With PET-MAD-S 1.6+D3(BJ) (machine-learned potential), we obtain for Br6INa [R-3, No. 148] (remark: without LO-TO splitting) a maximum zone-center phonon frequency (no LO-TO splitting) of 210 cm^-1. With GGA-PBEsol, we obtain for the Zr-Ag-Ga compound Zr4AgGa [I422, No. 97] (remark: without LO-TO splitting) a maximum zone-center phonon frequency (no LO-TO splitting) of 269 cm^-1. Calculations on pseudobrookite-type O5Sc2Ti with GGA-PBEsol (remark: without LO-TO splitting) yield a maximum zone-center phonon frequency (no LO-TO splitting) of 763 cm^-1. Calculations on strontium lead telluride (SrPb5Te6) [C2/m, No. 12] with r²SCAN (remark: without LO-TO splitting) yield a maximum zone-center phonon frequency (no LO-TO splitting) of 123 cm^-1. With HSE, we obtain for Hf3W3Ge2Si [P-62m] (on the lattice of Ti3W3Ge2Si) (remark: without LO-TO splitting) a maximum zone-center phonon frequency (no LO-TO splitting) of 486 cm^-1. With GGA-PBEsol, we obtain for NaIn2GaBr4 [P2/m] (on the lattice of NaIn2GaI4) (remark: without LO-TO splitting) a maximum zone-center phonon frequency (no LO-TO splitting) of 104 cm^-1. Calculations on BrF2Na [P63/mmc, No. 194] with BLYP (remark: without LO-TO splitting) yield a maximum zone-center phonon frequency (no LO-TO splitting) of 488 cm^-1. With r²SCAN+D3(BJ), we obtain for bismuth telluride (Bi2Te5) [C2/m, No. 12] (remark: without LO-TO splitting) a maximum zone-center phonon frequency (no LO-TO splitting) of 152 cm^-1. Calculations on barium titanium nitride (BaTiN2) [I-42d, No. 122] (at a pressure of 5 GPa) with GGA-PBEsol (remark: without LO-TO splitting) yield a maximum zone-center phonon frequency (no LO-TO splitting) of 865 cm^-1. Calculations on gold niobium selenide (Au3NbSe4) [P-43m, No. 215] with HSE (remark: without LO-TO splitting) yield a maximum zone-center phonon frequency (no LO-TO splitting) of 276 cm^-1. Calculations on tantalum rhodium phosphide (TaRhP) [P-62m, No. 189] with GGA-PBEsol (remark: without LO-TO splitting) yield a maximum zone-center phonon frequency (no LO-TO splitting) of 415 cm^-1. Calculations on calcium silver silicide (CaAgSi3) [I4mm, No. 107] with GGA-PBEsol (remark: without LO-TO splitting) yield a maximum zone-center phonon frequency (no LO-TO splitting) of 382 cm^-1. With GGA-PBEsol, we obtain for the Rb-Mg-Bi compound RbMg4Bi3 [P4/mmm, No. 123] (remark: without LO-TO splitting) a maximum zone-center phonon frequency (no LO-TO splitting) of 256 cm^-1. Calculations on scandium nickel silicide (Sc2Ni2Si) [Immm, No. 71] (ε_biax = -2.25% in the (001) plane, all other strains zero) with SevenNet-l3i5 (machine-learned potential) (remark: without LO-TO splitting) yield a maximum zone-center phonon frequency (no LO-TO splitting) of 436 cm^-1. With r²SCAN, we obtain for magnesium zinc sulfide (MgZn3S4) [Pm, No. 6] (remark: without LO-TO splitting) a maximum zone-center phonon frequency (no LO-TO splitting) of 370 cm^-1. Calculations on bismuth zirconium oxide (Bi2ZrO5) [Cmc21, No. 36] with GGA-PBEsol (remark: without LO-TO splitting) yield a maximum zone-center phonon frequency (no LO-TO splitting) of 780 cm^-1. With SevenNet-0 (machine-learned potential), we obtain for Rb2LiIrO6 [Fm-3m] (remark: without LO-TO splitting) a maximum zone-center phonon frequency (no LO-TO splitting) of 717 cm^-1. Calculations on the Ta-Nb-Mn compound TaNbMn [Imma, No. 74] with GGA-PBEsol (remark: without LO-TO splitting) yield a maximum zone-center phonon frequency (no LO-TO splitting) of 369 cm^-1. With GGA-PBEsol, we obtain for Br2ILi [P63/mmc, No. 194] (uniaxial strain ∥ [1-100]: -1%) (remark: without LO-TO splitting) a maximum zone-center phonon frequency (no LO-TO splitting) of 260 cm^-1. With GGA-PBEsol, we obtain for strontium lutetium tungsten oxide (Sr2LuWO6) [C2/m, No. 12] (+4.5% shear, axes [100] and [010]) (remark: without LO-TO splitting) a maximum zone-center phonon frequency (no LO-TO splitting) of 798 cm^-1. Calculations on Cu2Se3SnTeZn [Cm, No. 8] (+2.4% isotropic strain within the (001) plane) with GGA-PBEsol (remark: without LO-TO splitting) yield a maximum zone-center phonon frequency (no LO-TO splitting) of 209 cm^-1. With WC, we obtain for strontium calcium indium oxide (Sr2CaInO) [P4/mmm, No. 123] (remark: without LO-TO splitting) a maximum zone-center phonon frequency (no LO-TO splitting) of 326 cm^-1. Calculations on niobium titanium carbide (NbTiC2) [Pmmn, No. 59] with PET-OMAD-S (machine-learned potential) (remark: without LO-TO splitting) yield a maximum zone-center phonon frequency (no LO-TO splitting) of 649 cm^-1. Calculations on cesium sodium phosphide (CsNa2P) [Pmmn, No. 59] with r²SCAN (remark: without LO-TO splitting) yield a maximum zone-center phonon frequency (no LO-TO splitting) of 233 cm^-1. With r²SCAN, we obtain for Al3InP3Sb [P3m1, No. 156] (remark: without LO-TO splitting) a maximum zone-center phonon frequency (no LO-TO splitting) of 451 cm^-1. With r²SCAN, we obtain for AsGa3PSb [C222, No. 21] (remark: without LO-TO splitting) a maximum zone-center phonon frequency (no LO-TO splitting) of 341 cm^-1. With optPBE-vdW, we obtain for ZrVW2 [P4/mmm] (remark: without LO-TO splitting) a maximum zone-center phonon frequency (no LO-TO splitting) of 280 cm^-1. Calculations on gallium lead bromide (Ga2PbBr6) [R3, No. 146] (-3% isotropic strain within the (0001) plane) with SevenNet-0+D3(BJ) (machine-learned potential) (remark: without LO-TO splitting) yield a maximum zone-center phonon frequency (no LO-TO splitting) of 264 cm^-1. With MACE-MPA-0 (machine-learned potential), we obtain for CoMnCr4Se8 [F-43m] (remark: not the ground state; without LO-TO splitting) a maximum zone-center phonon frequency (no LO-TO splitting) of 258 cm^-1. With GGA-PBEsol, we obtain for magnesium orthosilicate [P-3m1, No. 164] (+1.5% isotropic strain within the (0001) plane) (remark: without LO-TO splitting) a maximum zone-center phonon frequency (no LO-TO splitting) of 957 cm^-1. In the lab, unstrained Mg2SiO4 (spinel, Fd-3m) shows a highest zone-centre phonon of 837 cm⁻¹ (powder, micro-Raman). Calculations on HgMg5Se4Te2 [P3m1, No. 156] with r²SCAN (remark: without LO-TO splitting) yield a maximum zone-center phonon frequency (no LO-TO splitting) of 321 cm^-1. With HISS, we obtain for NO2ScTi [I212121, No. 24] (remark: without LO-TO splitting) a maximum zone-center phonon frequency (no LO-TO splitting) of 931 cm^-1.